[GW (G0W0@PBE)] cubic SrTiO₃, at 7.5 gigapascals: calculated direct band gap = 3.767 eV; vs experiment: SrTiO3 (cubic perovskite, Pm-3m) at ambient pressure: smallest direct gap 3.77 eV (single crystal, 300 K, spectroscopic ellipsometry)
[r2SCAN] α-V2O5 [Pmmn]: calculated direct band gap = 2.321 eV; vs experiment: smallest direct gap 2.3 eV (powder, diffuse reflectance)